Calculated properties

[HSE06 hybrid DFT] cadmium tetraphosphide (CdP4) (space group #14): calculated band gap = 1.0 eV; vs experiment: band gap = 1.15 eV (monoclinic, polycrystal, thermal gap from electrical measurements, resistivity and Hall constant)
[HSE06 hybrid DFT] InGa3N4 (space group I-42m): calculated band gap = 2.2 eV; vs experiment: InGa3N4 (alloy, P63mc): band gap = 2.55 eV (film, 105 nm, 295 K, optical transmission)
[r2SCAN meta-GGA] V6C2N (space group #162): calculated band gap = 0.0 eV
[r2SCANh] yttrium indium oxide (Y3In5O12) (space group #230): calculated band gap = 3.3 eV
[r2SCAN meta-GGA] intermetallic Ta2Cr3Al (space group #166): calculated band gap = 0.0 eV
[HSE06 hybrid DFT] yttrium magnesium chromium sulfide (YMg2Cr3S8) (space group #166): calculated band gap = 2.5 eV
[G0W0 with spin-orbit coupling] MgCd2Se3 (space group Imm2): calculated band gap = 2.5 eV
[r2SCAN meta-GGA] SrMgCr(PO4)2 (space group #2): calculated band gap = 2.2 eV
[r2SCAN meta-GGA] YRhGe2 (space group Cmcm): calculated band gap = 0.0 eV
[HSE06 hybrid DFT] gallium(III) arsenate (GaAsO4) (space group #20): calculated band gap = 5.4 eV
[r2SCAN meta-GGA] radium germanide (Ra2Ge) (space group #225): calculated band gap = 0.0 eV
[HSE06+D3] BeHCl (space group #36): calculated band gap = 6.8 eV
[r2SCAN+rVV10] Sr6Y2Al4O15 (space group C2): calculated band gap = 4.8 eV
[DD-RSH-CAM with spin-orbit coupling] strontium lanthanum selenide (SrLa2Se4) (space group #122): calculated band gap = 2.6 eV
[HSE06+D3] ScSbS3 (space group #62): calculated band gap = 2.0 eV
[r2SCAN meta-GGA] zirconium aluminum carbide (ZrAl8C7) (space group #166): calculated band gap = 0.0 eV
[DD-r2SCANH] ScAlCO (space group R-3m): calculated band gap = 1.3 eV
[HSE06 hybrid DFT] Sn2O3 (space group P21/c): calculated band gap = 2.6 eV
[r2SCAN meta-GGA] Hf2TaMn3 (space group P63/mmc): calculated band gap = 0.0 eV
[HSE06 hybrid DFT] α-strontium metasilicate (space group #15): calculated band gap = 6.5 eV
[r2SCAN meta-GGA] intermetallic CaAg4Al8 (space group #139): calculated band gap = 0.0 eV
[r2SCANh] indium iridium oxide (InIrO4) (space group #14): calculated band gap = 0.6 eV
[r2SCAN+rVV10] intermetallic Li4HgBi3 (space group #123): calculated band gap = 0.0 eV
[HSE06 hybrid DFT] indium tantalum oxide (InTa3O9) (space group #11): calculated band gap = 4.5 eV
[r2SCAN meta-GGA] yttrium titanium boride (YTiB4) (space group #191): calculated band gap = 0.0 eV
[DD-RSH-CAM with spin-orbit coupling] Li7TaO6 (space group R3): calculated band gap = 8.1 eV
[HSE06+D3] germanium(IV) selenide (GeSe2) (space group #43): calculated band gap = 2.5 eV; vs experiment: GeSe2 (amorphous, glass): optical gap = 2.24 eV (approximate)
[HSE06 hybrid DFT] PbSnTeSe (space group R3m): calculated band gap = 0.5 eV
[r2SCAN meta-GGA] manganese nickel phosphide (Mn3NiP2) (space group #26): calculated band gap = 0.0 eV
[HSE06 hybrid DFT] barium titanium oxide (Ba4Ti3O10) (space group #139): calculated band gap = 3.2 eV
[HSE06 hybrid DFT] Hg2Ge2Sb3P (space group #5): calculated band gap = 0.0 eV
[DD-RSH-CAM with spin-orbit coupling] chalcopyrite BeSiAs2: calculated band gap = 1.6 eV